CsKHgPb (Ama2, orthorhombic) by PBEsol → lowest optical phonon frequency at Γ (imaginary shown as negative) 29.28 cm-1
Zn4O3S (I-42m), +0.8% uniaxial strain along [110] by r2SCAN → directionally averaged hole effective mass (harmonic mean) 0.490 m0, energy relative to the unstrained structure 0.301 meV per atom, σ (uniaxial, tension positive) 0.891 GPa
Ge3Si2 (Imma) by AM05 → mean atomic volume 22 Å³/atom
Co₂Al₃ (P-3m1, trigonal), +1% (11-20) biaxial strain by r2SCAN → relative change in the (11-20) interplanar spacing -0.673 %
MnPdPtO6 (P-31c), spins alternating (0001) planes by LDA+U → calculated Eg (direct) 1.425 eV
Pb₇Se₃Te₄ (R-3m, rhombohedral), uniaxial [0001] strain of +1.6% by PET-OMAD-S (machine-learned potential) → mean atomic volume 31 Å³/atom
Mn2B (I4/mcm), +3% uniaxial strain along [100] by AM05 → density of states within about 0.2 eV of the Fermi energy 0.788 states/eV per atom
Ba2Pb2As2O (I4/mmm) by r2SCAN → density of states within about 0.2 eV of the Fermi energy 0.105 states/eV per atom
GdPdSn₂ (P4/nmm, tetragonal) by PBEsol → cell length a 4.411 angstrom, c lattice constant 9.275 angstrom, crystallographic density Dx 9.221 g/cc, mean nearest-neighbour (NN) spacing 2.922 angstrom
ScTiTaO6 (P-31c) by r2SCAN → cell length a 5.112 angstrom, c lattice constant 9.104 angstrom, crystallographic density Dx 5.959 g/cc, mean nearest-neighbour (NN) spacing 1.988 angstrom
Gd₃S₂F₄ (I4/mmm, tetragonal) by PBEsol (remark: doubtful: the average over energy may be far from the value at the Fermi level itself, and can even change the other way) → density of states within about 0.2 eV of the Fermi energy 2.530 states/eV per atom
Ti₄MnPd₃ (P4/mmm, tetragonal) by r2SCAN (remark: doubtful: the cells may be in different spin or electronic states, so their differences needn't come from the stated change) → density of states within about 0.2 eV of the Fermi energy 1.044 states/eV per atom
VRh7 (P-6m2), on the lattice of VCo7 by PBEsol+SOC → density of states within about 0.2 eV of the Fermi energy 0.837 states/eV per atom
B2 NiHf (Pm-3m) by mBEEF → mean atomic volume 15 Å³/atom
Kr (krypton) (Fm-3m, cubic) by HSE06+D3 → crystallographic density Dx 2.487 g/cc, mean nearest-neighbour (NN) spacing 4.293 angstrom, cell length a 6.071 angstrom, average distance from the Kr site to its 12 nearest neighbors 4.293 angstrom [observed: a = 5.721 Å (fcc, 58 K); Kr (solid, Fm-3m): density = 2.8 g/cm³ (solid)]
C2H6Cl5TaTe (Cmc21), at 4 GPa by r2SCAN+D3(BJ) → directionally averaged hole effective mass (harmonic mean) 1.282 m0
CCl₂F₃I (Cmce, orthorhombic), uniaxial [001] strain of -1.2% by r2SCAN+D3(BJ)-ATM (remark: doubtful) → CBM effective mass 3.69 m0
SrAg₂AlSe₄ (I222, orthorhombic) by LDA → density of states within about 0.2 eV of the Fermi energy 0.317 states/eV per atom
Sc₄CoNi₃Ga₈ (Cm, monoclinic) by r2SCAN+rVV10 → mean atomic volume 15 Å³/atom
ScNiC₂ (Amm2, orthorhombic) by PBEsol → lowest optical phonon frequency at Γ (imaginary shown as negative) 221.0 cm-1
K2NiF4-type dicalcium silicate by TM → mean atomic volume 11 Å³/atom [observed: Ca2SiO4 (P21/c): volume = 12.38 Å³/atom (diffraction)]
TiGeO₄ (I-4, tetragonal), in the SiGeO₄ lattice by PBEsol → bulk modulus B0 23 GPa
ordered W₀.₅Mo₀.₅O₃ (R3m, rhombohedral), under biaxial strain of -1.5% in the (0001) plane, other dimensions fixed by r2SCAN0 → calculated Eg (direct) 4.246 eV
MgSnAs₂ (Cm, monoclinic) by MS-B86bl → density of states within about 0.2 eV of the Fermi energy 0.070 states/eV per atom
C₁₆H₈N₂ (P-1, triclinic) by HSE06+D3 → cell length a 3.879 angstrom, lattice parameter b 8.376 angstrom, c lattice constant 9.052 angstrom, crystallographic density Dx 1.383 g/cc, mean nearest-neighbour (NN) spacing 1.168 angstrom, distance from nitrogen to the closest atom in its first coordination shell 1.157 angstrom [observed: a = 3.798, b = 8.391, c = 9.099 Å (103 K, X-ray diffraction, on the paper's own axes)]
GaB₃N₄ (Imm2, orthorhombic), P = 4 GPa by r2SCAN+D4 → CBM effective mass 0.47 m0
Zr₂SiC (P6₃/mmc, hexagonal), +0.5% (0001) biaxial strain by PBEsol → calculated energy band gap 0.0 eV
BN (boron nitride) (Fmm2, orthorhombic), +4.5% shear deformation between [100] and [010] by LDA → CBM effective mass 0.45 m0
Sr₂Y₂O₅ (P4/mmm, tetragonal), in the Sr₂Sc₂O₅ lattice by LDA → calculated energy band gap 2.5 eV
Cu₂ZnGeS₄ (copper zinc germanium sulfide) (Ama2, orthorhombic), -1% (001) biaxial strain by r2SCAN → mean atomic volume 18 Å³/atom
Hg₂PbBi₅ (Cm, monoclinic), +2.4% (010) biaxial strain by PBEsol → density of states within about 0.2 eV of the Fermi energy 0.477 states/eV per atom, energy relative to the unstrained structure 2.814 meV per atom, ⟨σ∥⟩ (tension positive) 0.666 GPa
TaWS₃Se (P3m1, trigonal) by r2SCAN-L → density of states within about 0.4 eV of the Fermi energy 0.347 states/eV per atom